formula, space group, case, theory, result, expt.
cesium hexafluorouranate(V) (CsUF6), "R-3, No. 148", -, DFT (r2SCAN), formation energy -3.7 eV per atom, "formation enthalpy -2739 kJ/mol, or -3.549 eV/atom (298.15 K, solution calorimetry)"
sodium hydrogen sulfide (NaHS), "Imm2, No. 44", -, DFT (r2SCAN), density 1.77 g/cm³; energy above competing phases 23 meV/atom; cohesive energy 2.91 eV/atom, NaHS (R-3m): density 1.79 g/cm³ (298 K)
Sr3BiO3Cl3, "Pnma, No. 62", -, r²SCAN+rVV10, shear modulus 18 GPa; Young's modulus 47 GPa, -
lithium metaborate (LiBO2), "P4_12_12, No. 92", -, DFT (r2SCAN), density 2.85 g/cm³; energy above competing phases 18 meV/atom, "LiBO2 (phase not stated): density 2.18 g/cm³ (298 K, monoclinic)"
alpha-tungsten monoboride, -, -, DFT (r2SCAN), density 15.63 g/cm³; energy above competing phases -79 meV/atom; cohesive energy 7.46 eV/atom; states at Fermi level 0.28 per eV per atom, "density 16 g/cm³ (α, tetragonal, theoretical density), cohesive energy 7.73 eV per atom (tetragonal, atomization energy from thermochemical data at 298 K)"
Rb2RuSF4, "P4/mmm, No. 123", -, HSE06+D3, largest atomic moment 1.05 μB; magnetisation 0.13 T; lead of parallel spins over the best other order 27 meV per magnetic atom, -
copper hydroxyfluoride (Cu(OH)F), "P2_1, No. 4", -, DFT (r2SCAN), density 4.53 g/cm³; energy above competing phases 23 meV/atom; cohesive energy 3.77 eV/atom, -
CsAsS2, "C2/c, No. 15", -, DFT (r2SCAN), magnetic moment 0.0 μB per atom, -
NaBC2O6, P-4m2, -, hybrid DFT (HSE06), calculated least direct gap 6.74 eV; density 2.27 g/cm³; energy above competing phases 105 meV/atom, -
CaFe2Si2, "I4/mmm, No. 139", -, DFT (r2SCAN), formation energy -0.4 eV per atom, -
LuAgS2, I41md, -, r²SCANh, calculated least direct gap 3.26 eV; density 6.83 g/cm³; energy above competing phases 20 meV/atom, -
Ta4C2PCl, "R-3m, No. 166", -, r²SCAN+rVV10, magnetic moment 0.0 μB per atom, -
Ba2CdS3, Pnma, -, r²SCANh, calculated band gap 3.2 eV, -
BaCdO2, I-42d, -, DFT (PBE), density 6.05 g/cm³; energy above competing phases 71 meV/atom; cohesive energy 3.97 eV/atom, -
brownmillerite Sr2Co2O5, "Ima2, No. 46", -, DFT (r2SCAN), density 5.30 g/cm³; energy above competing phases 38 meV/atom; cohesive energy 5.13 eV/atom; states at Fermi level 0.19 per eV per atom, -
LiNiF4, "C2/m, No. 12", -, r²SCAN+U, largest atomic moment 0.94 μB; magnetisation 0.00 T; lead of parallel spins over the best other order -4 meV per magnetic atom, -
RbLiI2, I-42d, -, r²SCAN+rVV10, formation energy -1.5 eV per atom, -
Ca2HgTeO6, P21, no spin, DFT (r2SCAN), density 6.41 g/cm³; cohesive energy 4.38 eV/atom, -
full-Heusler Ni2ZrSn, -, -, r²SCAN+rVV10, density 8.94 g/cm³; energy above competing phases 65 meV/atom; cohesive energy 5.34 eV/atom; states at Fermi level 0.50 per eV per atom, "density 8.82 g/cm³ (MnCu2Al type (Heusler), X-ray density, X-ray powder diffraction)"
LuThPd2, "Amm2, No. 38", -, DFT (PBEsol), formation energy -0.8 eV per atom, -
SrPdZrSe3, "Cmcm, No. 63", -, hybrid DFT (HSE06), calculated band gap 0.2 eV, -
NaNiF4, Cmc21, -, hybrid DFT (HSE06), volume 12 Å³ per atom, -
Zr2Nb3Si4, P21/c, -, DFT (PBEsol), magnetic moment 0.0 μB per atom, -
aluminum oxide (Al2O3), "Fdd2, No. 43", -, r²SCAN+D4, density 2.99 g/cm³, Al2O3 (phase not stated): density 3.98 g/cm³
Zr3Ni2RhAl3, "P-62m, No. 189", -, DFT (r2SCAN), calculated band gap 0.0 eV, -
UVC2, "Pnma, No. 62", -, DFT (r2SCAN), density 10.93 g/cm³; energy above competing phases -41 meV/atom; cohesive energy 6.82 eV/atom; states at Fermi level 0.79 per eV per atom, -
YInTe2, R3m, -, hybrid DFT (HSE06), calculated least direct gap 1.69 eV, -
Cs2NaYH6, "Fm-3m, No. 225", -, DFT (PBE), magnetic moment 0.0 μB per atom, -
KTiF4, Amm2, -, r²SCAN+U, volume 16 Å³ per atom, -
LiTlO2, "I4_1/amd, No. 141", -, DFT (r2SCAN), magnetic moment 0.0 μB per atom, -
CsLuS2, "P6_3/mmc, No. 194", -, hybrid DFT (HSE06), calculated band gap 3.0 eV, -
α-tin monosulfide, "Pnma, No. 62", -, rev-vdW-DF2, formation energy -0.5 eV per atom, formation enthalpy -100 kJ/mol (298 K)